DFT results

* ordered W0.5Mo0.5N(11-20) surface [#194], 5.6 Å thick film: DFT-PBE work function 3.9 eV
* ZrS (zirconium monosulfide) [#194], (10-10) surface, 5.8 Å thick film: DFT-PBEsol work function 3.8 eV
* Li2MnCoAs2 [P-4m2], (001) surface, 12.5 Å film: DFT-PBE (remark: doubtful) work function 2.9 eV
* eta-Sn4Au(110) surface [#68], 11.5 Å thick film: r2SCAN+rVV10 work function 4.3 eV
* Hf3C2N(100) surface [#12], 20.5 Å thick film: DFT-PBE work function 2.8 eV
* ordered PtGe0.5Si0.5(010) surface [#26], 12.0 Å thick film: DFT-PBEsol work function 4.7 eV
* TiCrC2 [R-3m], (11-20) surface, 7.3 Å film: DFT-PBE (remark: doubtful) work function 4.1 eV
* Nb2Ti3N5(110) surface [#139], 6.4 Å thick film: DFT-PBE work function 2.7 eV
* MnAu4 [I4/m], (110) surface, 4.6 Å film: DFT (LDA) work function 5.0 eV
* TiZrGe2Si2(100) surface [#5], 6.6 Å thick film: DFT-r2SCAN work function 4.1 eV
* MnSe (manganese selenide) [#225], (001) surface, 5.1 Å thick film: DFT (LDA) work function 4.6 eV
* ScS (scandium monosulfide), slab model of the (110) surface, approx. thickness 9 Å, La instead of the outermost Sc: DFT-PBEsol work function 2.6 eV
* 1T-vanadium ditelluride [#164], atomically thin sheet, 3 monolayers: DFT (LDA) (remark: doubtful) work function 4.8 eV [experiment: VTe2 (P-3m1): work function 4.7 eV (film, 1 layer, (001) face, 300 K, synchrotron photoemission)]
* FeSi-type AlPt(110) surface, 6.9 Å thick film: DFT-PBEsol work function 4.6 eV
* rock-salt zirconium nitride(110) surface, 8.1 Å thick film: DFT-PBEsol work function 2.9 eV [experiment: ZrN (Fm-3m): work function 3.9 eV]
* β-tungsten diphosphide(100) surface, 9.5 Å thick film: PW91 work function 4.9 eV
* NbIrSi [Pnma], (001) surface, 3.6 Å film: revPBE work function 3.9 eV
* CrNaSe2(11-20) surface [#166], 5.5 Å thick film: DFT-r2SCAN work function 4.4 eV
* hcp silver(10-10) surface [#194], 14.9 Å thick film: DFT-r2SCAN work function 4.3 eV [experiment: Ag (Fm-3m): work function 4.74 eV]
* In3ScC3(11-20) surface [#187], 7.6 Å thick film: DFT-PBEsol work function 3.8 eV
* rock-salt tantalum carbide(001) surface, 6.7 Å thick film: DFT-PBE work function 3.5 eV [experiment: work function 4.3 eV ((001) face, experiment quoted from Aizawa)]
* AlCu, (11-20) film, about 8 Å thick ({110} on the underlying cubic axes), with Pt for the outermost Cu: DFT-PBE work function 4.6 eV
* Bi2Au, slab model of the (111) surface, around 8 Å in thickness: DFT-PBE work function 4.0 eV
* ordered Hf0.5Zr0.5N(11-20) surface [#187], 4.7 Å thick film: DFT-PBE work function 3.6 eV